Task: estimate the r²SCAN+U result for monoclinic MgWO$_4$ (magnesium wolframate) in C2/m, #12 (remark: without LO-TO splitting).
Answer: highest zone-center phonon 1014 cm-1
Measurements on MgWO4 (wolframite, P2/c) find a highest zone-centre phonon of 916.8 cm⁻¹ (single crystal, Raman scattering).